Computed values

Compound, Symmetry, System, expt., Method, Calculated energy band gap [eV]
trigonal W₄S₅Se₃, P3m1, -, -, HSE06@PBE, 1.19
BaAl2HfO6, R32, -, -, HSE06@PBE, 4.90
1T-hafnium disulfide, P-3m1, "+2% strain along [11-20], no Poisson relaxation", "unstrained HfS2 (1T layered, P-3m1): band gap 2.0 eV", GW (G0W0@PBE), 1.88
chalcopyrite copper aluminum diselenide, I-42d, -, band gap 2.7 eV, HSE06, 2.27